| Crystal | Symmetry | Case | Method | Result | measured |
|---|---|---|---|---|---|
| MoO6Se | #65 | - | GGA-PBE | density 4.136 g/cm³; mean distance to the nearest neighbour 1.818 Å; lattice constant a 7.178 Å; lattice constant b 12.32 Å; lattice constant c 7.379 Å; mean distance from the Se site to its 6 nearest neighbours 1.819 Å | - |
| wurtzite AlSb | P63mc | - | GGA-PBEsol | density 4.235 g/cm³; mean distance to the nearest neighbour 2.663 Å; lattice constant a 4.341 Å; lattice constant c 7.148 Å; mean distance from the Sb site to its 4 nearest neighbours 2.666 Å | AlSb (F-43m): density = 4.2176 g/cm³ (289 K, specific gravity 16/4 C) |
| AlB3P4 | P-6m2 | - | PBE+D3(BJ) | density 2.145 g/cm³; mean distance to the nearest neighbour 1.983 Å; lattice constant a 3.434 Å; mean distance from the P site to its 3 nearest neighbours 1.983 Å | - |
| CsCl-type RhMg | Pm-3m | - | GGA-PBE | density 6.950 g/cm³; mean distance to the nearest neighbour 2.703 Å; lattice constant a 3.121 Å; mean distance from the Mg site to its 8 nearest neighbours 2.703 Å | a = 3.099 Å (diffraction) |
| Ge2HfNbO6 | #123 | - | GGA-PBE | density 6.379 g/cm³; mean distance to the nearest neighbour 2.165 Å; lattice constant a 4.061 Å; lattice constant c 8.090 Å; mean distance from the Ge site to its 12 nearest neighbours 2.870 Å | - |
| ordered Al0.5In0.5N | #115 | - | GGA-PBE | density 5.365 g/cm³; mean distance to the nearest neighbour 1.993 Å; lattice constant a 3.323 Å; lattice constant c 4.759 Å; mean distance from the Al site to its 4 nearest neighbours 1.936 Å | - |
| La2LuAl3O9 | P-3m1 | - | r²SCAN | density 7.142 g/cm³; mean distance to the nearest neighbour 2.020 Å; lattice constant a 5.300 Å; lattice constant c 6.477 Å; mean distance from the Lu site to its 12 nearest neighbours 2.626 Å | - |
| MgCdS2 | I-42d | - | GGA-PBEsol | density 3.533 g/cm³; mean distance to the nearest neighbour 2.464 Å; lattice constant a 5.727 Å; lattice constant c 11.51 Å; mean distance from the S site to its 4 nearest neighbours 2.485 Å | - |
| Al2As3B | #156 | - | GGA-PBEsol | density 4.042 g/cm³; mean distance to the nearest neighbour 2.267 Å; lattice constant a 3.801 Å; lattice constant c 9.504 Å; mean distance from the B site to its 4 nearest neighbours 2.233 Å | - |
| Cl6PRbTi2 | #123 | - | GGA-PBEsol | density 3.031 g/cm³; mean distance to the nearest neighbour 2.621 Å; lattice constant a 4.894 Å; lattice constant c 9.718 Å; mean distance from the Ti site to its 6 nearest neighbours 2.445 Å | - |
| Hf2ZrSiO8 | Pmm2 | - | GGA-PBEsol | density 8.008 g/cm³; mean distance to the nearest neighbour 1.978 Å; lattice constant a 3.451 Å; lattice constant b 3.469 Å; lattice constant c 10.47 Å; mean distance from the Si site to its 4 nearest neighbours 1.906 Å | - |
| AuPd | #221 | - | GGA-PBEsol | density 15.94 g/cm³; mean distance to the nearest neighbour 2.738 Å; lattice constant a 3.162 Å; mean distance from the Au site to its 8 nearest neighbours 2.738 Å | - |
| MoS8SnTi2 | #156 | - | PBE+D3(BJ) | density 4.166 g/cm³; mean distance to the nearest neighbour 2.451 Å; lattice constant a 3.406 Å; lattice constant c 22.49 Å; mean distance from the Ti site to its 6 nearest neighbours 2.420 Å | - |
| Al7LaN8 | #123 | - | GGA-PBEsol | density 4.591 g/cm³; mean distance to the nearest neighbour 1.963 Å; lattice constant a 3.072 Å; lattice constant c 16.86 Å; mean distance from the La site to its 6 nearest neighbours 2.318 Å | - |
| O6Pb2SnTi | #38 | - | GGA-PBEsol | density 8.577 g/cm³; mean distance to the nearest neighbour 2.044 Å; lattice constant a 3.993 Å; lattice constant b 7.963 Å; lattice constant c 8.244 Å; mean distance from the Sn site to its 6 nearest neighbours 2.058 Å | - |
| S | P3121 | - | PBE+D3(BJ) | density 2.234 g/cm³; mean distance to the nearest neighbour 2.077 Å; lattice constant c 4.410 Å; mean distance from the S site to its 2 nearest neighbours 2.077 Å | S (rhombic α, Fddd): density = 2.07 g/cm³ (293 K) |
| CuCl (copper monochloride) | #221 | - | PBE+D3(BJ) | density 5.278 g/cm³; mean distance to the nearest neighbour 2.725 Å; lattice constant a 3.146 Å; shortest distance from Cu to another atom 2.725 Å | CuCl (phase not stated): density = 4.14 g/cm³ (cubic crystals) |
| Hg3Sb | Pmmm | at 2 GPa | GGA-PBEsol | density 12.76 g/cm³; change in volume -3.671 % | - |
| CdSnSSe | R3m | - | GGA-PBEsol | density 6.165 g/cm³; mean distance to the nearest neighbour 2.794 Å; lattice constant a 4.048 Å; lattice constant c 19.49 Å; mean distance from the Cd site to its 6 nearest neighbours 2.782 Å | - |
| ordered Zr0.5Ti0.5Se2 | #115 | - | GGA-PBE | density 5.482 g/cm³; mean distance to the nearest neighbour 2.642 Å; lattice constant a 4.562 Å; lattice constant c 6.621 Å; mean distance from the Se site to its 2 nearest neighbours 2.642 Å | - |
| HfReS2Se2 | #156 | - | PBE+D3(BJ) | density 7.877 g/cm³; mean distance to the nearest neighbour 2.511 Å; lattice constant a 3.438 Å; lattice constant c 24.17 Å; mean distance from the Hf site to its 6 nearest neighbours 2.589 Å | - |
| MoN3Nb2 | #164 | - | GGA-PBEsol | density 8.707 g/cm³; mean distance to the nearest neighbour 2.166 Å; lattice constant a 3.085 Å; lattice constant c 7.491 Å; mean distance from the Mo site to its 6 nearest neighbours 2.171 Å | - |
| AsBInP | #46 | - | GGA-PBEsol | density 5.126 g/cm³; mean distance to the nearest neighbour 2.194 Å; lattice constant a 7.286 Å; lattice constant b 7.286 Å; lattice constant c 11.30 Å | - |
| Fe3AlGe | Pm-3m | - | GGA-PBEsol | density 5.686 g/cm³; mean distance to the nearest neighbour 2.313 Å; lattice constant a 4.273 Å; mean distance from the Ge site to its 6 nearest neighbours 2.136 Å | - |